Computed values

Compound, Symmetry, Case, Theory, Remark, Result, experiment
Ti2InN, P63/mmc, +3% uniaxial strain along [0001], r2SCAN, -, DOS within ~0.2 eV of E_F 0.470 states/eV per atom; strain energy per atom 7.478 meV atom⁻¹; uniaxial tensile stress (negative in compression) 6.025 GPa, -
ScY2AlN4, P-42m, -, revTPSS, -, hole conductivity effective mass (directional harmonic mean) 1.335 m_0, -
PtSi, P63/mmc, -, PBEsol, -, DOS within ~0.2 eV of E_F 0.348 states/eV per atom; average v_F 8.884 10⁵ m/s, -
TbN, Fm-3m, -, PET-OMat-S (machine-learned potential), without LO-TO splitting, top zone-centre optical mode 115 cm^-1, -
CaAl2Si2-type BaCd2As2, -, -, PBE, -, lattice parameter a 4.595 angstrom; unit-cell edge length c 7.779 angstrom; ρ_calc 5.977 g/cm^3; mean nearest-neighbour (NN) spacing 2.894 angstrom, "a = 4.516 Å (powder, Guinier X-ray diffraction)"
NiN6H12O4, C2/m, -, LDA, -, highest spin moment of any atom 1.400 μB, -
Ga5Al3Se8, P3m1, +3.38% shear strain between [1-100] and [0001], PBE+D3(BJ), -, computed band gap 0.96 eV, -
Fe3PbSn, R-3m, -, SevenNet-l3i5 (machine-learned potential), -, volume 17.0 A^3/atom, -
ScPdSn, F-43m, -, r2SCAN, -, DOS within ~0.2 eV of E_F 0.864 states/eV per atom; average v_F 3.698 10⁵ m/s, -
GeSiO4, Cmmm, +1.6% biaxial strain in the (001) plane, rigid-ion Morse (force field), -, volume 9.1 A^3/atom, -
Hf2S3Se, P3m1, +3% biaxial strain in the (0001) plane, PBE, -, hole conductivity effective mass (directional harmonic mean) 0.647 m_0, -
BaSrZr2O6, P4/mmm, -, HSE06@PBE, -, computed minimum direct band gap 5.427 eV, -
WMo3Se8, Imm2, +1.6% biaxial strain in the (010) plane, PET-MAD-S 1.6+D3(BJ) (machine-learned potential), -, volume 21.3 A^3/atom, -
Pb2SSe, R-3m, -, r2SCAN, doubtful: it includes the strain energy of another functional's geometry, relative energy E_rel (reference: R3m structure) -258.7 meV atom⁻¹, -
CdHgZn2S4, P3m1, -1% biaxial strain in the (10-10) plane, PBEsol, -, volume 21.8 A^3/atom, -
Cs2SnGeBr6, P4/m, +0.8% biaxial strain in the (100) plane, LDA, doubtful: the gap is so narrow that the bands may be inverted, hole conductivity effective mass (directional harmonic mean) 0.037 m_0, -